As measured, PtTe (P63/mmc) has a volume of 19.93 Å³/atom (diffraction).
Q: What does HSE12 give for platinum telluride (PtTe) (Cmcm)?
A: The volume per atom is 21.5 Å³ per atom.

Q: What does r2SCAN give for intermetallic PdPt$_{5}$Ag$_{2}$ (P2/m)?
A: The volume per atom is 15.6 Å³ per atom.

Q: What does r2SCAN give for ordered Sc$_{0.5}$Al$_{0.5}$N (R$\bar{3}$m) (at 10 GPa)?
A: The volume per atom is 9.5 Å³ per atom.

Q: What does PET-OMat-S (machine-learned potential) give for Sn$_{3}$Cd$_{3}$S$_{2}$Se$_{4}$ (P$\bar{3}$m1)?
A: The volume per atom is 24.7 Å³ per atom.

Task: estimate the rigid-ion Morse (force field) result for strontium zirconium titanium oxide (Sr$_{2}$ZrTiO$_{6}$) (C2/m) (+0.8% biaxial strain in the (001) plane).
Answer: volume per atom 13.2 Å³ per atom

Task: estimate the HSE06 result for RbLiTeCl6 (P312).
Answer: volume per atom 31.7 Å³ per atom

Task: estimate the r2SCAN+D3(BJ)-ATM result for HgRb$_{2}$GeSe$_{4}$ (I$\bar{4}$2m).
Answer: volume per atom 29.4 Å³ per atom

Q: What does vdW-DF3-opt2 give for Hf2GaSb3 (P-4m2) (at 3 GPa)?
A: The volume per atom is 21.4 Å³ per atom.

Task: estimate the PBEsol result for HfLaSbO$_{6}$ (P312).
Answer: volume per atom 14.3 Å³ per atom

Q: What does r2SCAN give for intermetallic TiNb$_{5}$ (P$\bar{6}$m2)?
A: The volume per atom is 18.1 Å³ per atom.

Q: What does PBEsol give for AlBN2 (R3m)?
A: The volume per atom is 8.2 Å³ per atom.

Q: What does PBEsol give for Pt$_{2}$PbSrBa$_{2}$O$_{6}$ (Cm) (+1.6% biaxial strain in the (010) plane)?
A: The volume per atom is 16.6 Å³ per atom.

Task: estimate the HISS result for lithium vanadium telluride (Li$_{3}$VTe$_{4}$) (P$\bar{4}$3m).
Answer: volume per atom 36.5 Å³ per atom

Task: estimate the OFR2 result for RhLiAgNaH$_{6}$ (P3m1).
Answer: volume per atom 11.3 Å³ per atom

Task: estimate the MS1 result for KClF$_{2}$ (R$\bar{3}$m).
Answer: volume per atom 23.6 Å³ per atom

Q: What does PET-OMat-S (machine-learned potential) give for cadmium mercury zinc sulfide (CdHg$_{3}$ZnS$_{5}$) (R3m)?
A: The volume per atom is 25.4 Å³ per atom.

Task: estimate the r2SCAN result for intermetallic Hf$_{2}$PtAl$_{3}$ (Cmmm).
Answer: volume per atom 17.2 Å³ per atom

Q: What does r2SCAN+D3(BJ) give for BiSbSe$_{3}$ (Pmn2$_{1}$)?
A: The volume per atom is 28.1 Å³ per atom.

Task: estimate the BLYP+D3(BJ) result for Zn$_{3}$S$_{2}$Se (I$\bar{4}$m2).
Answer: volume per atom 21.0 Å³ per atom

Task: estimate the GFN1-xTB (tight binding) result for PbSnGe$_{3}$Si$_{3}$ (Pm) (+0.8% biaxial strain in the (001) plane).
Answer: volume per atom 26.6 Å³ per atom

Task: estimate the PBEsol result for Si$_{2}$CGe (P$\bar{4}$m2) (-0.5% uniaxial strain along [100]).
Answer: volume per atom 15.0 Å³ per atom

Q: What does PBEsol give for AlGa3N2PAs (Cm)?
A: The volume per atom is 15.7 Å³ per atom.

Q: What does r2SCAN give for intermetallic ZrRuAl$_{2}$ (F$\bar{4}$3m)?
A: The volume per atom is 15.9 Å³ per atom.

Q: What does HISS give for Zn2Si (Immm)?
A: The volume per atom is 15.3 Å³ per atom.